DFT results

Task: estimate the GW (G0W0@r²SCAN) result for an atomically thin sheet of Ge2 Se1 Te1 (Pmc2_1) (1 layer).
Answer: theoretical band gap Eg 1.59 eV

Q: What does hybrid DFT (HSE06) give for the (11-20) surface of SrCa2N2 (P-3m1) (11.8 Å film)?
A: The theoretical minimum direct energy gap is 1.383 eV.

Task: estimate the r²SCAN+SOC result for a Cu substitutional on Pt in Al4 Ni2 Pt1 Ru1 (P4/mmm) (1 in 4) (remark: doubtful: it includes the strain energy of another functional's geometry).
Answer: energy of substitution 1.70 eV

Task: estimate the hybrid DFT (HSE06) result for a Ga substitutional on Si in Ca1 Rh2 Si2 (I4/mmm) (1 in 10).
Answer: energy of substitution 0.57 eV

Task: estimate the hybrid DFT (HSE06) result for Cu8 Ga2 Gd1 Sc1 (P-4m2).
Answer: maximum site-projected spin moment 6.907 μB

As measured, bulk F2 I2 O6 Sn1 (P21) has a band gap of 4.08 eV.
Task: estimate the optB88-vdW result for an atomically thin sheet of F2 I2 O6 Sn1 (P2_1) (1 layer).
Answer: theoretical minimum direct energy gap 3.590 eV

Task: estimate the MACE-MPA-0 (machine-learned potential) result for Nb2 Ni1 (P4/nmm).
Answer: bulk modulus B 187 GPa

Task: estimate the vdW-DF result for the (101) surface of Al5 Co4 Ta1 (P4/mmm) (5.6 Å film).
Answer: work function Φ 3.90 eV